Computed values

Al2SnSe (aluminum tin selenide) in I-42d, tetragonal, +3% biaxial strain in the (110) plane by vdW-DF2 → volume per atom 31.9 Å³ per atom
Mg2PN3 in Cmc2_1, orthorhombic, -1% uniaxial strain along [001] by MACE-MPA-0 (machine-learned potential) → volume per atom 11.0 Å³ per atom; vs measured: unstrained Mg2PN3 (Cmc21): volume = 10.87 Å³/atom (diffraction)
Cd2SnPbGe2P2As2 in P1, +1.6% biaxial strain in the (100) plane by DFT-HSE06 → volume per atom 25.0 Å³ per atom
Ta6GaSb (tantalum gallium antimonide) in Pm-3, cubic by LAK → volume per atom 18.6 Å³ per atom
In-Au-Bi compound InAu2Bi in Pm, monoclinic, at 4 GPa by DFT-PBEsol → volume per atom 21.4 Å³ per atom
Ag4Si (silver silicide) in Im-3m, cubic by HISS → volume per atom 20.5 Å³ per atom
Ti3Al5 in Cmmm by SevenNet-0 (machine-learned potential) → volume per atom 16.1 Å³ per atom
BaCaSnF8 (barium calcium tin fluoride) in Cm, monoclinic by DFT-r2SCAN → volume per atom 16.0 Å³ per atom
calcium thioaluminate (CaAl2S4) in P-42m, tetragonal by PBEsol+D3(BJ) → volume per atom 23.5 Å³ per atom
Ag-Zn compound AgZn2 in P-3m1, trigonal by DFT-r2SCAN → volume per atom 15.3 Å³ per atom
Mg2Cd2Se3S in Imm2, orthorhombic by DFT-HSE06 → volume per atom 21.1 Å³ per atom
HgZn5S4Te2 in Cm, monoclinic by DFT-PBEsol → volume per atom 22.9 Å³ per atom
Li2Ba2SbBi in P-6m2, hexagonal by DFT-r2SCAN → volume per atom 32.8 Å³ per atom
Hg2Zn3Se4Te in R3m, at 4 GPa by BEEF-vdW → volume per atom 26.2 Å³ per atom
Ti3CuB4 (titanium copper boride) in Pmmm, orthorhombic by PET-OMAD-S (machine-learned potential) → volume per atom 9.7 Å³ per atom
HfSi2C3 in Imm2, orthorhombic by DFT-PBEsol → volume per atom 11.9 Å³ per atom